First-principles data

r²SCAN+D3(BJ) run on C₃H₃BrO₂ [Cmc2₁], at 2 GPa finished: atomic volume = 10.5 Å^3/atom; vs measured: C3H3BrO2 (Cmc21) at ambient pressure: volume 12.60 Å³/atom (291 K, diffraction)
PET-OMat-S (machine-learned potential) run on LuBiC3N6 [R3], +2% biaxial strain in the (0001) plane finished: atomic volume = 17.0 Å^3/atom
r²SCAN+D3(BJ) run on In₇GaSe₄S₄ [P3m1], +0.75% uniaxial strain along [0001] finished: atomic volume = 27.5 Å^3/atom
rVV10 run on TiPtS₂Se₂ [P3̄m1], -1.5% biaxial strain in the (11-20) plane finished: atomic volume = 20.7 Å^3/atom
MACE-MPA-0 (machine-learned potential) run on ZrSn₃S₇Se [R3m] finished: atomic volume = 24.7 Å^3/atom
HSE06 run on Pb₄Mg₂Se₅Te [P3̄m1], +1.2% biaxial strain in the (11-20) plane finished: atomic volume = 27.7 Å^3/atom
r2SCAN run on AuAgS₄ [P2/c], +1% biaxial strain in the (001) plane finished: atomic volume = 21.1 Å^3/atom
PBEsol run on Ag₃BiSe₄ [Pc] finished: atomic volume = 27.1 Å^3/atom
r2SCAN run on Sc₂V₂SiGe [I4mm] finished: atomic volume = 16.8 Å^3/atom
r2SCAN run on TiAsO4F [C2/m] finished: atomic volume = 13.6 Å^3/atom
r2SCAN run on UCuAs₂ [P4/nmm], +1% biaxial strain in the (001) plane finished: atomic volume = 19.2 Å^3/atom
optPBE-vdW run on α-PbO2 [Pbcn], -0.8% uniaxial strain along [001] finished: atomic volume = 14.4 Å^3/atom; vs measured: unstrained PbO2 (Pbcn): volume 13.49 Å³/atom (diffraction)
r2SCAN run on Na₂Ni₃O₄ [Immm] finished: atomic volume = 10.2 Å^3/atom
HSE06 run on t-LaVO₄, +2.25% biaxial strain in the (001) plane finished: atomic volume = 15.6 Å^3/atom; vs measured: unstrained LaVO4 (P21/c): volume 13.91 Å³/atom (diffraction)
r2SCAN run on RuCo₅ [Cmmm] finished: atomic volume = 11.5 Å^3/atom
PET-OMat-S+D3(BJ) (machine-learned potential) run on YAlCl6 [C2] finished: atomic volume = 26.0 Å^3/atom
vdW-DF2 run on ordered Cd₀.₂₅Hg₀.₇₅S [R3m] finished: atomic volume = 29.3 Å^3/atom
PBEsol run on Ta3Ag [Cmmm], at 8 GPa finished: atomic volume = 16.7 Å^3/atom
PBEsol run on TiGeO₄ [I4̄], +0.75% biaxial strain in the (001) plane finished: atomic volume = 21.3 Å^3/atom
r2SCAN run on ordered Ta₂.₅Nb₂.₅Mn [Pmm2], Pmm2 order with 52% unlike pairs finished: atomic volume = 16.8 Å^3/atom
LDA run on C₃H₁₂AlN [R3m] finished: atomic volume = 8.4 Å^3/atom
rev-vdW-DF2 run on SnTiS₃Te [P3m1] finished: atomic volume = 23.1 Å^3/atom
LDA run on chalcopyrite-type ZnSnSb₂ finished: atomic volume = 30.1 Å^3/atom
rVV10 run on ordered Sn₁.₅Ge₁.₅Cl₈ [P1], +1.5% uniaxial strain along [100] finished: atomic volume = 26.2 Å^3/atom